DFT results

Crystal & Symmetry & Functional & Remark & Volume [Å³/atom] & experimental value \\
\hline
HfSTe & P2_1/m, #11 & r²SCAN+D3(BJ) & - & 27.6 & - \\
Ti3MoZn2 & Cmmm, #65 & HSE06 & - & 15.6 & - \\
Li6AsPS2Se6 & Cm, #8 & r²SCAN & - & 22.4 & - \\
SbVS4 & P2/m, #10 & rev-vdW-DF2 & - & 21.1 & - \\
Sc2IrCuAl4 & Pm & SevenNet-l3i5 (machine-learned potential) & - & 16.8 & - \\
La3Pd2Ag & R-3c, #167 & PBEsol & - & 27.4 & - \\
Ba3SrSn2Te6 & P1, #1 & PBEsol & - & 38.1 & - \\
Ti3FeCoIr & I4/mmm, #139 & r²SCAN & - & 13.9 & - \\
RbTlO & C2/m, #12 & r²SCAN & - & 25.7 & - \\
LaSe2 & P2_1/c, #14 & PBEsol & - & 25.0 & - \\
TiAgAl2 & P4mm, #99 & PET-OMat-S (machine-learned potential) & - & 16.6 & - \\
TaTi3V6W2 & R3m, #160 & HSE06 & - & 15.1 & - \\
Rb2CdNiF6 & Fm-3m, #225 & LDA+U & not the ground state & 14.2 & - \\
NaLuSeS & P2/m, #10 & PBEsol & - & 22.6 & - \\
ZrSnPtS6 & Cm, #8 & rev-vdW-DF2 & - & 21.2 & - \\
YTi2Rh2 & I4/mmm & PET-OMAD-S (machine-learned potential) & - & 18.5 & - \\
Sr4Cu4Sc3AlN4 & I4mm & HSE06 & - & 19.4 & - \\
Al2BAs3 & Imm2, #44 & PET-OMat-S+D3(BJ) (machine-learned potential) & - & 19.5 & - \\
Sc2S2BrI & Pmm2, #25 & r²SCAN+D3(BJ) & - & 27.4 & - \\
Ca2MgCoRh & C2/c, #15 & MACE-MPA-0 (machine-learned potential) & - & 21.9 & - \\
AgCuGa2Se4 & I-4, #82 & r²SCAN & - & 23.3 & - \\
MgTl2SiTe2Se2 & C2 & r²SCAN & - & 30.1 & - \\
K2PbGe2Se4 & C2/m, #12 & r²SCAN & - & 28.3 & - \\
YZr4N4 & I4/m, #87 & PBEsol & - & 13.7 & - \\
α-Pt2Si & - & PET-OMat-S (machine-learned potential) & - & 15.7 & volume = 15.49 Å³/atom (diffraction) \\
AlBiS2 & P2/c & PBEsol & - & 21.6 & - \\
YIr3B2 & P6/mmm, #191 & PET-OMat-S (machine-learned potential) & - & 13.6 & YIr3B2 (C2/m): volume = 13.18 Å³/atom (diffraction) \\
ZrSnSe4 & Pmn2_1, #31 & optB88-vdW & - & 27.1 & - \\
MoReS4 & Pc, #7 & rev-vdW-DF2 & - & 17.7 & - \\
InAlPAs & Pmm2, #25 & PET-OMat-S (machine-learned potential) & - & 24.9 & - \\
Zr6Co4AgAu & I4/mmm, #139 & MACE-MPA-0 (machine-learned potential) & - & 17.6 & - \\
Be2Ge2PSb3 & C2 & HSE06 & - & 23.0 & - \\